PbSn$_4$Se$_5$ (I4/mmm, No. 139), under biaxial strain of -0.8% in the (001) plane; PET-MAD-S 1.6 (machine-learned potential); energy difference ΔE with respect to the unstrained lattice 1.466 meV atom⁻¹; average in-plane normal stress (+ tensile, − compressive) -1.079 GPa
ordered Ta$_{0.2}$Nb$_{0.8}$C (Amm2, No. 38); DFT-r2SCAN; average DOS within approximately ±0.2 eV of the Fermi level 0.797 states/eV per atom
In$_2$GaN$_2$As (Imm2, No. 44); DFT-r2SCAN; enthalpy of formation -0.18 eV per atom
anatase (titanium(IV) oxide); PBEsol+U; volume per atom 11.5 Å3/atom; vs experimental value: volume = 11.36 Å³/atom (diffraction)
CrTi$_4$NbN$_6$ (P$\bar{3}$m1, No. 164), uniaxial [0001] strain of -0.5%; DFT-PBEsol; magnetic moment 0.17 Bohr magnetons per atom
YInGeSiO7 (P1), +1% biaxial strain in the (001) plane; DFT-PBEsol (remark: doubtful); m$_h$* (harmonic average over directions) 2.106 m0
GaN (gallium mononitride); SCAN; volume per atom 11.7 Å3/atom; vs experimental value: volume = 11.52 Å³/atom (diffraction)
gamma-pentaniobium trisilicide, at p = 6 GPa; DFT-PBE; unit-cell edge length a 7.492 angstrom; c-axis lattice parameter 5.216 angstrom; theoretical density 7.189 g/cm³; mean NN distance 2.590 angstrom; minimum first-shell coordination distance d$_{min}$ of Nb 2.584 angstrom; maximum distance from Nb to its first-shell neighbors 3.228 angstrom; vs experimental value: Nb5Si3 (D8_8, P63/mcm) at ambient pressure: a = 7.52, c = 5.238 Å; Nb5Si3 (hexagonal, P63/mcm) at ambient pressure: density = 7.05 g/cm³ (stabilized by carbon, nitrogen and boron)